Calculated properties

Crystal  Symmetry  System  Theory  Net moment [μB/atom]  experimental value
VPt3  Pm-3m  -3% uniaxial strain along [001]  WC  0.32  unstrained VPt3 (Pm-3m): saturation moment per atom 0.025 μB (4.2 K, high-field magnetization to 150 kOe)